First-principles data

When HfN$_{2}$W (space group P-6m2) is calculated with DFT-PBEsol, the density of electronic states g(E) within roughly 0.2 eV on either side of the Fermi level is 0.303 states/eV per atom, the avg. Fermi velocity v$_{F}$ is 2.845 10⁵ m/s, the arithmetic mean of the Voigt and Reuss shear moduli is 168.5 GPa, the VRH-averaged elastic modulus E is 429.0 GPa, the C11 is 580.7 GPa and the C12 is 204.4 GPa. We ran DFT (LDA) on ordered CdSe$_{0.5}$Te$_{0.5}$ (space group P4/nmm) (initial structure: P4/nmm) and found that its density of electronic states g(E) within roughly 0.2 eV on either side of the Fermi level is 0.382 states/eV per atom. When Pt2ZnCoO4 (space group P2/m) (-3% biaxial strain in the (100) plane, other dimensions held) is calculated with DFT-PBEsol, the density of electronic states g(E) within roughly 0.2 eV on either side of the Fermi level is 0.558 states/eV per atom, the strain energy per atom is 39.66 meV per atom and the direction-averaged in-plane stress σ$_{ip}$ (positive for tension) is -21.41 GPa. We ran DFT-PBEsol on PW (space group P-6m2) (+3% (0001) biaxial strain, out-of-plane dimension fixed) and found that its density of electronic states g(E) within roughly 0.2 eV on either side of the Fermi level is 0.449 states/eV per atom, its avg. Fermi velocity v$_{F}$ is 6.016 10⁵ m/s, its strain energy per atom is 39.77 meV per atom and its direction-averaged in-plane stress σ$_{ip}$ (positive for tension) is 13.95 GPa. When Co$_{3}$Fe (space group P-3m1) is calculated with DFT-r2SCAN, the density of electronic states g(E) within roughly 0.2 eV on either side of the Fermi level is 0.927 states/eV per atom, the avg. Fermi velocity v$_{F}$ is 3.086 10⁵ m/s, the spin polarization near the Fermi level is -72.10 % and the largest single-site spin moment (m$_{max}$) is 2.747 μB. When Cu3Pb (space group P-6m2) is calculated with r²SCAN+D3(BJ), the density of electronic states g(E) within roughly 0.2 eV on either side of the Fermi level is 0.388 states/eV per atom. When Se$_{5}$TaV (space group I4mm) is calculated with DFT-PBEsol, the density of electronic states g(E) within roughly 0.2 eV on either side of the Fermi level is 0.668 states/eV per atom. When NbSi$_{2}$W (space group Pmc2$_{1}$) is calculated with LAK, the density of electronic states g(E) within roughly 0.2 eV on either side of the Fermi level is 0.558 states/eV per atom. When Be5Sc (space group P6/mmm) is calculated with DFT-PBE, the density of electronic states g(E) within roughly 0.2 eV on either side of the Fermi level is 0.253 states/eV per atom. When rock-salt NdSe is calculated with AM05+SOC, the density of electronic states g(E) within roughly 0.2 eV on either side of the Fermi level is 4.793 states/eV per atom, the avg. Fermi velocity v$_{F}$ is 0.510 10⁵ m/s and the largest single-site spin moment (m$_{max}$) is 3.395 μB. In experiments on it, the ordered moment is 1.57 μB (cubic, for Nd, 4.2 K). When ordered Ta$_{0.5}$Nb$_{0.5}$As$_{0.5}$P$_{0.5}$ (space group Imm2) ([001]–[010] shear strain: +6.75%) is calculated with DFT-PBEsol (remark: doubtful), the density of electronic states g(E) within roughly 0.2 eV on either side of the Fermi level is 0.116 states/eV per atom. We ran DFT-r2SCAN on Ag$_{6}$SiZn (space group Pmm2) (+2.25% (001) biaxial strain, out-of-plane dimension fixed) and found that its density of electronic states g(E) within roughly 0.2 eV on either side of the Fermi level is 0.240 states/eV per atom, its strain energy per atom is 11.25 meV per atom and its direction-averaged in-plane stress σ$_{ip}$ (positive for tension) is 4.486 GPa. We ran DFT-PBEsol on As$_{4}$Li$_{4}$NiPd (space group C2/m) (+1% (001) biaxial strain, out-of-plane dimension fixed) and found that its density of electronic states g(E) within roughly 0.2 eV on either side of the Fermi level is 0.198 states/eV per atom, its strain energy per atom is 1.182 meV per atom and its direction-averaged in-plane stress σ$_{ip}$ (positive for tension) is 1.226 GPa. When LaZn (space group Pm-3m) is calculated with WC, the density of electronic states g(E) within roughly 0.2 eV on either side of the Fermi level is 1.003 states/eV per atom, the avg. Fermi velocity v$_{F}$ is 4.439 10⁵ m/s, the directionally averaged bare plasma frequency is 5.113 eV and the ⟨ρλ⟩ (orientational average) is 10.63 10⁻¹⁶ Ω m². We ran DFT-r2SCAN on CuMg$_{3}$S$_{4}$ (space group P-6m2) and found that its density of electronic states g(E) within roughly 0.2 eV on either side of the Fermi level is 0.139 states/eV per atom, its spin polarization near the Fermi level is -93.76 % and its largest single-site spin moment (m$_{max}$) is 0.426 μB. We ran DFT-PBEsol on Mo$_{2}$NbTi (space group P2/m) and found that its density of electronic states g(E) within roughly 0.2 eV on either side of the Fermi level is 1.133 states/eV per atom, its avg. Fermi velocity v$_{F}$ is 3.955 10⁵ m/s, its directionally averaged bare plasma frequency is 6.718 eV and its ⟨ρλ⟩ (orientational average) is 5.868 10⁻¹⁶ Ω m². We ran revPBE on AsCrNi (space group P-62m) ([11-20]–[1-100] shear strain: +6.75%) and found that its density of electronic states g(E) within roughly 0.2 eV on either side of the Fermi level is 0.372 states/eV per atom, its spin polarization near the Fermi level is 15.49 %, its largest single-site spin moment (m$_{max}$) is 3.414 μB, its strain energy per atom is 11.72 meV per atom and its shear stress τ is 3.847 GPa. In experiments on unstrained AsCrNi (P-62m), the ordered moment is 1.25 μB (powder, for Cr, neutron diffraction). We ran DFT-PBEsol on C$_{3}$Si$_{2}$W (space group P3m1) and found that its density of electronic states g(E) within roughly 0.2 eV on either side of the Fermi level is 0.265 states/eV per atom. We ran DFT-PBE on B1 NZr (+1.5% (001) biaxial strain, out-of-plane dimension fixed) and found that its density of electronic states g(E) within roughly 0.2 eV on either side of the Fermi level is 0.349 states/eV per atom, its avg. Fermi velocity v$_{F}$ is 9.756 10⁵ m/s, its strain energy per atom is 9.942 meV per atom and its direction-averaged in-plane stress σ$_{ip}$ (positive for tension) is 8.592 GPa. When BTa (space group Fm-3m) (constrained to the TaC lattice) is calculated with DFT-r2SCAN, the density of electronic states g(E) within roughly 0.2 eV on either side of the Fermi level is 0.156 states/eV per atom and the avg. Fermi velocity v$_{F}$ is 6.848 10⁵ m/s. We ran DFT-PBEsol on Cd$_{3}$PSb (space group Pmm2) and found that its density of electronic states g(E) within roughly 0.2 eV on either side of the Fermi level is 0.185 states/eV per atom. We ran DFT-PBEsol on N$_{3}$Ta$_{2}$V (space group P-3m1) (P = 1.5 GPa) and found that its density of electronic states g(E) within roughly 0.2 eV on either side of the Fermi level is 0.570 states/eV per atom. When BaAl4 (space group I4/mmm) (at 8 GPa) is calculated with DFT (LDA), the density of electronic states g(E) within roughly 0.2 eV on either side of the Fermi level is 0.249 states/eV per atom. When GaNaSeTe (space group R3m) (constrained to the InGaSeTe lattice) is calculated with DFT (LDA), the density of electronic states g(E) within roughly 0.2 eV on either side of the Fermi level is 0.941 states/eV per atom and the avg. Fermi velocity v$_{F}$ is 2.850 10⁵ m/s.